Compound, Space group, Case, Method, Remark, Result, observed
B4Al4P6SbAs, Imm2, -, DFT-HSE06, -, calculated electronic band gap 0.67 eV, -
SnS(010) surface, Pnma, film 8.0 angstroms in thickness, DFT-PBEsol, -, IP 5.13 eV, "SnS (Pnma): ionisation energy 4.71 eV (single crystal, 300 K, XPS)"
In3Ga2AlAsN5, P3m1, -, DFT-r2SCAN, -, calculated electronic band gap 0.00 eV, -
rhombohedral GeSe, R3m, "sheet, 2 layers", DFT-HSE06, doubtful, electron affinity (EA) 4.43 eV, GeSe (Pnma): electron affinity 4.27 eV (ionisation energy less the band gap)
InTe, -, "neutral In vacancy (V_In) in a sheet, 36-site supercell", DFT (LDA), doubtful, total spin moment per cell 0.000 Bohr magnetons; largest local spin magnetic moment μ_spin 0.000 Bohr magnetons, -
Al3As2P, Cmc2_1, -, GW (G0W0 from PBE), -, calculated electronic band gap 2.47 eV, -
KNi2Se2, I4/mmm, "neutral Ni-on-Se antisite, 25-atom cell", DFT-PBEsol, doubtful: the cell's symmetry or starting geometry may have kept it from a lower structure, mean radial displacement of the defect's first coordination shell (positive outward) -0.339 Å; greatest distance moved by any host atom 0.581 Å, -
Ga2AlAs2Sb, P3m1, -, DFT-PBE, doubtful, elastic constant C44 31.34 GPa; Hill-averaged Poisson ratio 0.275; empirically predicted hardness HV 4.566 GPa; longitudinal wave velocity of the polycrystalline aggregate 4.553 km/s; aggregate shear-wave velocity VS 2.536 km/s; Debye temperature (elastic) 284.6 K, -
cubic PdSe2(001) surface, -, film 12.5 angstroms in thickness, optB86b-vdW, -, work function 5.11 eV, "PdSe2 (puckered pentagonal layered, Pbca): work function 4.88 eV (film, 20 layers, Kelvin probe force microscopy)"
BaNiS2(100) surface, P4/nmm, film 10.8 angstroms in thickness, DFT-r2SCAN, -, work function 3.94 eV, -
NbMoW2Te8, Pm, -, r2SCAN+D3(BJ)-ATM, doubtful: it includes the strain energy of another functional's geometry, heat of formation -0.24 eV/atom, -
cubic LuCu5, -, "Zn atom occupying a Cu lattice site (Zn_Cu) (16-fold site), 1 out of 20", DFT-PBEsol, doubtful: it includes the strain energy of another functional's geometry, ΔE_sub -0.34 eV, -
NaCuSe(100) surface, P4/nmm, film 10.1 angstroms in thickness, DFT-PBEsol, -, average nearest-neighbor distance 2.553 Å; film thickness (nucleus to nucleus) 8.340 Å; minimum interatomic distance 2.368 Å, -
β-Li3PO4, -, "neutral Li vacancy (V_Li) (site 1 of 2), 32-site supercell", PBE+D3(BJ), -, total spin moment per cell 1 Bohr magnetons; largest local spin magnetic moment μ_spin 0.105 Bohr magnetons, -
CuIn2PS2, I-4m2, "(100) surface, 4.0 Å film", DFT-PBEsol, -, average nearest-neighbor distance 2.362 Å; film thickness (nucleus to nucleus) 4.350 Å; minimum interatomic distance 2.271 Å, -
Na2CdPb, F-43m, -, DFT-PBEsol, -, average DOS within approximately ±0.4 eV of the Fermi level 0.209 states/eV per atom, -
Ge3Sb2Se2STe3, Cm, -, PET-MAD-S 1.6 (machine-learned potential), -, heat of formation -0.08 eV/atom, -
Ni2In3, -, "(0001)-oriented film, approximately 10 Å thick, with Al on the outermost In sites", vdW-DF, -, work function 4.19 eV, -
Cd2ZnSeTe2(010) surface, Imm2, film 8.8 angstroms in thickness, DFT-r2SCAN, -, average nearest-neighbor distance 2.635 Å; film thickness (nucleus to nucleus) 7.343 Å; minimum interatomic distance 2.484 Å, -
NbS(11-20) surface, P-6m2, film 4.9 angstroms in thickness, DFT-PBEsol, -, work function 3.97 eV, -
rutile TiO2(100) surface, -, film 11.5 angstroms in thickness, DFT-PBEsol, -, electron affinity (EA) 5.54 eV, "TiO2 (rutile, P42/mnm): electron affinity 4 eV (single crystal, derived from Au barrier height, assuming effective mass 9 m0, Au Schottky barrier)"
Sr2HfZrO6(100) surface, I4/m, film 5.8 angstroms in thickness, DFT-r2SCAN, -, calculated electronic band gap 4.15 eV, -
ScNbSi2, Pmc2_1, -, DFT-PBE, -, unit-cell parameter a 3.729 Å; unit-cell parameter b 5.186 Å; unit-cell parameter c 6.788 Å; mass density 4.909 g/cc; average nearest-neighbor distance 2.545 Å; minimum interatomic distance 2.424 Å, -
Zr2N2ClBr, -, "Bi substituting for Zr (site 1 of 2) in a sheet, 1 in 8", HSEsol, doubtful, total spin moment per cell 1 Bohr magnetons, -